Computed values

DFT (PBE) run on Nb2CoAl (F-43m, No. 216) finished: average DOS within approximately ±0.2 eV of the Fermi level = 1.188 states/eV per atom, average band velocity magnitude at E_F = 2.085 10⁵ m/s, spin polarization around the Fermi energy = -41.37 %, highest spin magnetic moment among all atomic sites = 0.894 Bohr magnetons
r2SCAN meta-GGA run on CrB-type HfAl (Cmcm), at 10 GPa finished: average DOS within approximately ±0.2 eV of the Fermi level = 0.471 states/eV per atom, average band velocity magnitude at E_F = 5.461 10⁵ m/s, melting temperature = 2091 K; vs experiment: HfAl (Cmcm) at ambient pressure: melting point = 2073 K (congruent melting point from the assessed Al-Hf phase diagram)
DFT-LDA run on Cd4ZnS3Te2 (I4mm, No. 107) (remark: doubtful) finished: average DOS within approximately ±0.2 eV of the Fermi level = 0.185 states/eV per atom
DFT-LDA run on HfNbTi2Si4 (Pmmm), at 2 GPa finished: average DOS within approximately ±0.2 eV of the Fermi level = 0.569 states/eV per atom